First-principles data

Calculations on alpha-germanium telluride (R3m, #160) (+1.5% (0001) biaxial strain) with r2SCAN yield a volume of 28.3 Å^3/atom. In the lab, unstrained GeTe (Fm-3m) shows a volume of 27.27 Å³/atom (diffraction).
Calculations on Ti3InGe (Pm-3m, #221) with PBEsol (remark: without LO-TO splitting) yield a highest Γ-point phonon frequency of 479 1/cm.
With HSE06@PBE, we obtain for rhombohedral potassium niobate (under uniaxial strain of +1% in the [0001] direction) a calculated band gap of 4.04 eV.
With PBEsol, we obtain for hcp zinc a mean Fermi speed of 14.65 10⁵ m/s, an unscreened plasma energy averaged over polarisation directions of 9.227 eV, an ab-plane unscreened plasma frequency of 8.537 eV, a bare c-axis plasma frequency ωp,c of 10.47 eV, a direction-averaged resistivity scaling figure of merit (ρ0λ) of 9.191 10⁻¹⁶ Ω m² and an in-plane ρ0 × λ (⊥ c) of 10.32 10⁻¹⁶ Ω m². Measurements on it find a plasma energy of 10 eV and a plasma energy of 10.01 eV.